Computed values

crystal	space group	functional	bulk modulus K [GPa]	expt.
fcc copper	-	GGA-PBEsol	165	bulk modulus = 137.3 GPa (fcc, 300 K, resonant ultrasound spectroscopy)
ZrVMo2 intermetallic	P2/m, No. 10	r²SCAN	183	-
B2 ruthenium aluminide	-	GGA-PBE	204	bulk modulus = 208 GPa
simple cubic germanium	-	GGA-PBE	65	Ge (phase not stated): bulk modulus = 75.4 GPa (273 K, cubic, from single-crystal elastic constants)